First-principles data

Mo₂RhNi(1 1 0) [Pmmm], 11.0 Å thick layer by HSE06 (remark: doubtful: it includes the strain energy of another functional's geometry) => specific surface energy 2.69 J m-2
HfO₂ (hafnia) [C2/m], (1 0 0)-oriented surface, 7.7 Å thick layer by OFR2 (remark: doubtful: it includes the strain energy of another functional's geometry) => specific surface energy 1.20 J m-2
Ag₃Cu [P4/nmm] by PET-OMAD-S (machine-learned potential) => average volume per atom 15.3 A^3/atom
GaAl4N5 [Cm], neutral N-on-Al antisite (site 1 of 4), 50-atom cell, from the pure elements by PBEsol (remark: doubtful) => defect formation enthalpy ΔHf 9.46 eV
Mg₆ZnIn₂ [P6̄2m] by HSE06 (remark: doubtful: it includes the strain energy of another functional's geometry) => formation energy from the elements -0.10 eV per atom
Pu₂Ni₂Sn [P4/mbm], Co_Ni center, doped with 25% cobalt by TASK (remark: not the ground state; doubtful) => near-Fermi-level density of states (DOS, window half-width ≈ 0.4 eV) 1.803 states/eV per atom, spin polarisation of the electronic states near the Fermi level 79.99 %, net spin magnetisation per cell 20.71 μ_B, largest local spin magnetic moment μ_spin 5.568 μ_B
HBiSe2O6, neutral O vacancy (site 4 of 6) in a sheet, 30-atom cell by r2SCAN+D3(BJ) => computed maximum bandgap in the neighbourhood of the Fermi energy 2.734 eV, computed highest occupied to lowest unoccupied eigenvalue gap 2.734 eV
Nb₂Te [P4/nmm] by r2SCAN+D3(BJ) => average volume per atom 21.3 A^3/atom
SmSF [P4/nmm] by PBEsol => average volume per atom 16.9 A^3/atom [experiment: volume 17.29 Å³/atom (diffraction)]
dehydroxylated pyrophyllite (Al₂Si₄O₁₁), sheet, layer count 2 by TASK (remark: doubtful: the result may have an error that comes from the set-up or the analysis) => computed band gap 7.11 eV
Ba₃Y₄O₉ [R3], Eu_Y center (site 2 of 4), 1 in every 8 substituted by PBEsol => net spin magnetisation per cell 6 μ_B, largest local spin magnetic moment μ_spin 6.006 μ_B
SmPtSi [I4₁md] by HSE06 => computed band gap 0.00 eV